bcc Cr: calculated and measured properties

### Debye temperature
| source | value | notes |
|---|---|---|
| DFT (PBE) | 604 K | calculated |
| PBE+D3 | 619 K | calculated |
| r²SCAN+D3 | 602 K | calculated |
| AM05 | 620 K | calculated |
| LAK | 620.3 K | calculated |
| DFT (PBEsol) | 617 K | calculated |
| hybrid DFT (HSE06) | 547 K | calculated |
| HSEsol | 585 K | calculated |
| DFT (LDA) | 616 K | calculated |
| MEAM (force field) | 598.5 K | calculated |
| revPBE | 585 K | calculated |
| PET-OMat-S (machine-learned potential) | 581.5 K | calculated |
| DFT (r2SCAN) | 614.9 K | calculated |
| BLYP | 550 K | calculated |
| experiment | 630 K | calorimetric, low-temperature limit |
| experiment | 610 K | - |
| experiment | 606 K | compiled low-temperature limit |
| experiment | 600 K | bulk value, not surface |